Volume, by material and method

C10H17ON (P1). Calculations give 7.95 Å³/atom with r²SCAN+rVV10. In the lab it is 8.70 Å³/atom (298 K, diffraction).

C18H8S6 (P21/c). Calculations give 12.32 Å³/atom with r²SCAN+rVV10. Measurements give 12.50 Å³/atom (113 K, diffraction).

TiOCl (Pmmn). Calculations give 19.2 Å³/atom with PBE0, 15.16 Å³/atom with LDA, 16.94 Å³/atom with PBEsol, 18.81 Å³/atom with PBE and 17.64 Å³/atom with r2SCAN. Experiment gives 17.14 Å³/atom (diffraction) and 17.06 Å³/atom (diffraction).

C6H8IN3O2 (P-1). Calculations give 10.52 Å³/atom with r²SCAN+rVV10. Experiment gives 11.45 Å³/atom (298 K, diffraction).

PbCo2(HPO4)(PO4)(OH)·H2O (P21/m). Calculations give 10.08 Å³/atom with r²SCAN+U. In the lab it is 10.02 Å³/atom (296 K, diffraction).

zircon-type ErCrO4. Calculations give 12.8 Å³/atom with r²SCAN+U, 12.8 Å³/atom with r2SCAN and 13.15 Å³/atom with PBE. In the lab it is 12.84 Å³/atom (diffraction) and 12.89 Å³/atom (diffraction).

CrB-type PrNi. Calculations give 21.39 Å³/atom with HSEsol, 23.24 Å³/atom with revPBE, 20.61 Å³/atom with LDA, 22.26 Å³/atom with r2SCAN and 22.54 Å³/atom with PBE. Experiment gives 22.06 Å³/atom (diffraction).

Cd4Te6O13Cl6 (P-1). Calculations give 17.4 Å³/atom with r²SCAN+rVV10 and 17.59 Å³/atom with r²SCAN+D4. In the lab it is 17.57 Å³/atom (293 K, diffraction).

Yb7Co4InGe12 (P4/m). Calculations give 18.47 Å³/atom with r2SCAN. Experiment gives 18.33 Å³/atom (293 K, diffraction).

CaFe3Si2O8(OH) (P21/c). Calculations give 10.53 Å³/atom with r²SCAN+U. In the lab it is 10.42 Å³/atom (138 K, diffraction).

ScAu2In (Fm-3m). Calculations give 18.68 Å³/atom with PBEsol, 19.28 Å³/atom with PET-MAD-S 1.6 (machine-learned potential), 18.05 Å³/atom with LDA, 19.12 Å³/atom with r2SCAN and 19.63 Å³/atom with PBE. Measurements give 18.73 Å³/atom (diffraction).

C6H10O6 (C2). Calculations give 8.749 Å³/atom with HSE06+D3, 8.59 Å³/atom with r²SCAN+rVV10, 8.698 Å³/atom with r²SCAN+D3(BJ) and 8.731 Å³/atom with rVV10. Experiment gives 9.23 Å³/atom (296 K, diffraction).